{"formula": "CuNi₄Co₂Fe", "sg": "Pmm2", "xc": "EAM (force field)", "remark": "without LO-TO splitting", "top zone-centre optical mode [cm⁻¹]": 312}
{"formula": "NbP", "sg": "I41md", "xc": "PBEsol", "remark": "without LO-TO splitting", "top zone-centre optical mode [cm⁻¹]": 392, "experimental value": "highest zone-centre phonon = 389.2 cm⁻¹ (non-centrosymmetric body-centred tetragonal (NbAs type), single crystal, 300 K, polarized micro-Raman)"}
{"formula": "Pd2Si", "sg": "Fm-3m", "case": "+0.5% biaxial strain in the (001) plane", "xc": "PBEsol", "remark": "without LO-TO splitting", "top zone-centre optical mode [cm⁻¹]": 329}
{"formula": "CdZnTe2", "sg": "P3m1", "case": "+1% biaxial strain in the (0001) plane", "xc": "PBE", "remark": "without LO-TO splitting", "top zone-centre optical mode [cm⁻¹]": 163}
{"formula": "TiSi₂O₆", "sg": "C2", "case": "+1.5% equibiaxial strain in (001), other strain components zero", "xc": "rigid-ion Morse (force field)", "remark": "without LO-TO splitting", "top zone-centre optical mode [cm⁻¹]": 1032}
{"formula": "ordered Al₀.₅InGa₀.₅O₃", "sg": "P6̄m2", "xc": "MACE-MPA-0 (machine-learned potential)", "remark": "without LO-TO splitting", "top zone-centre optical mode [cm⁻¹]": 685}
{"formula": "cubic perovskite lanthanum aluminium oxide", "case": "+3% [111] uniaxial strain, lateral dimensions fixed", "xc": "PBEsol", "remark": "without LO-TO splitting", "top zone-centre optical mode [cm⁻¹]": 654}
{"formula": "LuSc3Ga2Al2O12", "sg": "R3", "case": "-1.2% uniaxial strain along [0001]", "xc": "PBE", "remark": "without LO-TO splitting", "top zone-centre optical mode [cm⁻¹]": 685}
{"formula": "platinum disulphide (PtS₂)", "sg": "P3̄m1", "case": "+1.6% [11̄00] uniaxial strain, lateral dimensions fixed", "xc": "GFN1-xTB (tight binding)", "remark": "without LO-TO splitting", "top zone-centre optical mode [cm⁻¹]": 330, "experimental value": "PtS2 (P-3m1): highest zone-centre phonon = 343 cm⁻¹ (film, Raman)"}
{"formula": "BiAgAsI", "sg": "R3m", "case": "cell parameters taken from AgBiPI", "xc": "r2SCAN+D4", "remark": "without LO-TO splitting", "top zone-centre optical mode [cm⁻¹]": 191}
{"formula": "ordered Si₀.₁₂₅Ge₀.₈₇₅", "sg": "P4̄3m", "case": "biaxially strained by +0.8% in the (111) plane", "xc": "Tersoff (force field)", "remark": "without LO-TO splitting", "top zone-centre optical mode [cm⁻¹]": 408}
{"formula": "copper indium ditelluride (CuInTe₂)", "sg": "P3m1", "xc": "LDA", "remark": "without LO-TO splitting", "top zone-centre optical mode [cm⁻¹]": 195}